Simulation summary

Task: estimate the PBEsol, with independent particles result for B2 MgRh (gap: HSE06, wavelength: 193, period: 100, width: 30, height: 150).
Answer: film's refractive index n at 193 nm 1.04 and film's extinction coefficient k at 193 nm 1.21

Q: What does r²SCAN+U give for Li₃NiFe₄O₈ (P1)?
A: The formation energy is -1.77 eV/atom.

Task: estimate the r2SCAN result for BaPdSi (P2₁3).
Answer: volume 25.1 Å³/atom

Task: estimate the HSE06 result for hexagonal DyInO₃ (remark: 4f levels left out).
Answer: calculated least direct gap 3.79 eV

Q: What does HSE06 give for Ba2YAg5Se6 (C2/m)?
A: The calculated band gap is 1.96 eV.

Task: estimate the r2SCAN result for LaBiSe (P4/nmm).
Answer: bulk modulus 61 GPa

Q: What does perturbation theory (r²SCAN) give for CdSnO₃ (Pnma)?
A: The electronic permittivity, as AMSET was given it is 4.6.

Task: estimate the a photovoltaic cell's simulation (drift-diffusion, with HSE06's gap and AMSET on r²SCAN's bands) result for AgAl₃Sb₂Te₂ (P-4m2) (light: sun, lifetime: 1, gap: HSE06, bands: semilocal).
Answer: cell efficiency in sunlight 17.2 %, open-circuit voltage in sunlight 0.76 V, short-circuit current per watt in sunlight 289 mA/W and fill factor in sunlight 78 %

Task: estimate the r²SCAN+rVV10 result for RbAlSiO4 (Pna21).
Answer: shear modulus 31 GPa and Young's modulus 77 GPa

Q: What does r2SCAN give for Hf₄ZrC₄ (I4/m)?
A: The shear modulus is 153 GPa and the Young's modulus is 366 GPa.

Task: estimate the an independent-particle absorption spectrum (r²SCAN, shifted to HSE06's gap) result for Ca(N3)2 (Fddd).
Answer: calculated height of the onset of absorption above the band gap 0.57 eV, birefringence at 589 nm 0.724 and refractive index at 589 nm 1.95

Task: estimate the PBEsol, from the optical spectrum result for Sc₅S₇ (C2/m) (wavelength: 633, thickness: 10).
Answer: plasma energy of the free electrons 2.14 eV

Task: estimate the r2SCAN result for Li₅ScO₄ (P2/m).
Answer: density 2.72 g/cm³, energy above competing phases 28 meV/atom and cohesive energy 4.78 eV/atom

Task: estimate the r2SCAN result for a (100)-oriented Sc₄CO surface (Imma).
Answer: surface energy 1.59 J/m2

Q: What does r²SCAN+U give for beta-Cr₂P₂O₇?
A: The bulk modulus is 97 GPa.

Task: estimate the r²SCAN, with independent particles result for Ba3CaPd (Cm) (gap: HSE06).
Answer: thickness for an optical density of 3 at 193 nm 107 nm, film's refractive index n at 193 nm 0.75 and film's extinction coefficient k at 193 nm 1.06

Task: estimate the r²SCAN+rVV10 result for Ca2Au3In5 (Cmc21).
Answer: bulk modulus 73 GPa

Q: What does r²SCAN+DMFT at 600 K with no U on the anions, paramagnetic, from the conductivity under 0.5 eV give for Ti3AuO (Pm-3m)?
A: The plasma energy of the conductivity under 0.5 eV by DMFT is 4.06 eV.

Q: What does G0W0 from r²SCAN give for HfTeO₅ (C2/c) (start: r²SCAN)?
A: The least direct gap by G0W0 from r2SCAN is 4.72 eV and the excess of the least direct gap over the band gap by G0W0 from r2SCAN is 0.14 eV.

Q: What does HSE06 give for SrZnPF (P4/nmm)?
A: The net magnetic moment is 0.00 μB/atom.

Q: What does r2SCAN give for Cs₃OsO₄ (I4/mmm)?
A: The volume is 23.2 Å³/atom.

Q: What does HSE06 give for Ca4ZnO5 (I4)?
A: The volume is 13.1 Å³/atom.

Q: What does isotropic Eliashberg theory in PBEsol give for Sc₃GeN₂ (P6₃/mmc)?
A: The superconducting temperature by isotropic Eliashberg theory is 0.0 K.

Task: estimate the r2SCAN result for Sc2GeS (R-3m).
Answer: density 4.15 g/cm³, energy above competing phases 24 meV/atom, cohesive energy 5.24 eV/atom and states at Fermi level 0.20 per eV per atom

Q: What does r²SCAN+rVV10 give for Cs₆ScS₄ (P6₃mc)?
A: The volume is 39.2 Å³/atom.

Q: What does PBEsol, from the optical spectrum give for RbNi₄As₃ (P4/mmm) (wavelength: 633, thickness: 10)?
A: The plasma energy of the free electrons is 3.96 eV.

Task: estimate the HSE06, on the structure from r²SCAN+U, of the electrons alone, at long wavelengths result for Fe₂V₄O₁₃ (P2₁/c).
Answer: birefringence 0.098 and refractive index 2.010

Task: estimate the Boltzmann equation in the hybrid HSE06, with Zn's mass set to 40 result for BeZnSi2P4 (I-42m) (temperature: 300, mass of: Zn, mass: 40.0).
Answer: mean lattice thermal conductivity at 300 K by the Boltzmann equation in HSE06, with one element's mass changed 63.29 W/(m K), lattice thermal conductivity in its best direction at 300 K by the Boltzmann equation in HSE06, with one element's mass changed 66.45 W/(m K), lattice thermal conductivity in its worst direction at 300 K by the Boltzmann equation in HSE06, with one element's mass changed 56.98 W/(m K), ratio of the best direction's lattice thermal conductivity to the worst's at 300 K by the Boltzmann equation in HSE06, with one element's mass changed 1.17, mean lattice thermal conductivity with one isotope of each element at 300 K by the Boltzmann equation in HSE06, with one element's mass changed 66.02 W/(m K) and mean width of the phonons, as a share of their frequency, at 300 K by the Boltzmann equation in HSE06, with one element's mass changed 0.35 %

When InSe (P63/mmc) is measured, the band gap is 1.34 eV (as the energy of the lowest free exciton, at 17 K, by optical absorption, on a single crystal).
Task: estimate the HSE06 result for β-InSe.
Answer: calculated least direct gap 1.11 eV and calculated band gap with spin-orbit coupling 1.08 eV

When Sc2Si2O7 (C2/m) is measured, the density is 3.39 g/cm³.
Task: estimate the r²SCAN+rVV10 result for Sc₂Si₂O₇ (P2₁/c).
Answer: density 3.45 g/cm³, energy above competing phases -32 meV/atom and cohesive energy 6.94 eV/atom

Q: What does r2SCAN give for a (201)-oriented TaAl surface (P4/mmm)?
A: The work function is 4.25 eV.

Q: What does Boltzmann equation in r²SCAN give for ordered Sr₀.₅Ca₀.₅O₂ (C2)?
A: The share of the lattice thermal conductivity that is tunnelling between modes in r2SCAN at 300 K is 3.65 %, the ratio of the best direction's lattice thermal conductivity to the worst's at 300 K by the Boltzmann equation in r2SCAN is 1.22, the lattice thermal conductivity in its worst direction at 300 K by the Boltzmann equation in r2SCAN is 4.94 W/(m K), the mean width of the phonons, as a share of their frequency, in r2SCAN at 300 K is 2.0 % and the mean lattice thermal conductivity at 300 K by the Boltzmann equation in r2SCAN is 5.50 W/(m K).